Calculated properties

When Ti6CoPd [I4/mmm] is calculated with HSE06 (remark: without LO-TO splitting), the highest phonon wavenumber at q = 0 (without LO–TO splitting) is 283 cm^-1.
When Zr6IrSb2 [P-62m] (-1.2% biaxial strain in the (0001) plane) is calculated with PBEsol, the V/N is 21 Å³ per atom.
We ran HSE06 on tetragonal Fe4MnRuPt4Ni2 [P4mm] (remark: doubtful) and found that its V/N is 14 Å³ per atom.
We ran PET-MAD-S 1.6 (machine-learned potential) on hexagonal mercury sulfide (HgS) [P63/mmc] (remark: doubtful: it includes the strain energy of another functional's geometry) and found that its ΔE relative to P3221 is 264.5 meV/atom.
We ran PET-MAD-S 1.6 (machine-learned potential) on rhombohedral cesium potassium mercury antimonide (Cs2K2HgSb2) [R-3m] and found that its C11 is 16.28 GPa, its C12 is 7.26 GPa, its C13 is 6.50 GPa, its C33 is 26.49 GPa and its C44 is 0.54 GPa.
We ran r2SCAN on Al (strained +1.12% in shear between [001] and [110]) and found that its average nearest-neighbor distance is 2.813 angstrom, its shortest Al–neighbor distance in the first coordination shell is 2.813 angstrom and its distance from aluminum to the furthest atom in its first coordination sphere is 2.836 angstrom.
We ran PBEsol on rhombohedral CaYB2S6 [R-3] (under 2 GPa) and found that its density of states N(E) averaged over approximately E_F ± 0.2 eV is 0.677 states/eV per atom.
When hexagonal palladium bismuth telluride (Pd2BiTe) [P-6m2] (uniaxially strained by -2.4% along [1-100]) is calculated with LDA, the density of states N(E) averaged over approximately E_F ± 0.2 eV is 0.510 states/eV per atom and the average band velocity magnitude at E_F is 5.896 10⁵ m/s.
We ran HSE06 on orthorhombic intermetallic Ba5ZnCd5 [Amm2] ((001) plane strained biaxially by +1%) and found that its V/N is 37 Å³ per atom.
We ran PBEsol on rhombohedral intermetallic Ca2PtNi3 [R-3m] and found that its K_0 is 118 GPa.
We ran PET-OMat-S (machine-learned potential) on orthorhombic niobium aluminum gallium carbide (Nb6AlGaC2) [Amm2] (under biaxial strain of +3% in the (010) plane, other dimensions fixed) and found that its ΔE vs. the undeformed cell is 29.78 meV/atom and its mean biaxial stress (tension positive) is 9.778 GPa.
When tetragonal cesium yttrium indium iodide (Cs2YInI6) [P4/mmm] is calculated with MACE-MPA-0 (machine-learned potential), the shear modulus (VRH average) is 5.43 GPa, the Young's modulus (Voigt–Reuss–Hill average) is 13.71 GPa, the C11 is 28.38 GPa, the C12 is -0.24 GPa, the C13 is 1.61 GPa and the C33 is 23.54 GPa.
When tetragonal intermetallic Ba2LiAg3Al4 [P-4m2] is calculated with PBEsol+D3(BJ), the density of states N(E) averaged over approximately E_F ± 0.2 eV is 0.643 states/eV per atom.
When TlSe-type In0.5Ga0.5Se (uniaxially strained by +1.6% along [110]) is calculated with PBEsol, the V/N is 25 Å³ per atom.
We ran LDA on CS2 [P42/mnm] (at 0.5 GPa) and found that its calculated VBM–CBM gap is 2.1 eV.
We ran r²SCAN+SOC on Heusler ZrRu2Sn and found that its density of states N(E) averaged over approximately E_F ± 0.2 eV is 0.094 states/eV per atom.
We ran rev-vdW-DF2 on monoclinic hafnium vanadium platinum selenide (HfVPt2Se8) [P2/m] (spin-polarized, FM) and found that its density of states N(E) averaged over approximately E_F ± 0.4 eV is 0.427 states/eV per atom, its spin polarisation of the electronic states near the Fermi level is 43.84 % and its maximum atom-resolved spin moment is 1.296 Bohr magnetons.
When tetragonal intermetallic Cu2CoAl3 [P4/mmm] is calculated with r2SCAN (remark: doubtful: it includes the strain energy of another functional's geometry), the E_f is -0.3 eV atom⁻¹.
When triclinic C7H5NO5 [P-1] ((100) plane strained biaxially by -0.8%) is calculated with r²SCAN+D3(BJ) (remark: doubtful), the CBM effective mass is 3.43 mₑ.
We ran mBEEF on monoclinic Sc3Te2Se2 [C2/m] and found that its V/N is 26 Å³ per atom.
We ran PBEsol on tetragonal lanthanum antimonide (LaSb2) [P4/nmm] and found that its V/N is 29 Å³ per atom.
As measured, unstrained ZnTa2O6 (Pbcn) has a volume of 11.32 Å³/atom (diffraction). When monoclinic zinc tantalum oxide (ZnTa2O6) [C2] ((001) plane strained biaxially by -1.2%) is calculated with PBEsol, the V/N is 12 Å³ per atom.
When monoclinic intermetallic MnAu6Cd [C2/m] is calculated with MS1, the magnetic moment per atom is 0.6 μB per atom.
When unstrained CuBS2 (I-42d) is measured, the band gap is 3.61 eV (powder, UV-Vis diffuse reflectance). We ran PBEsol on chalcopyrite CuBS2 (under biaxial strain of +1.6% in the (100) plane, other dimensions fixed) and found that its calculated direct band gap is 1.707 eV.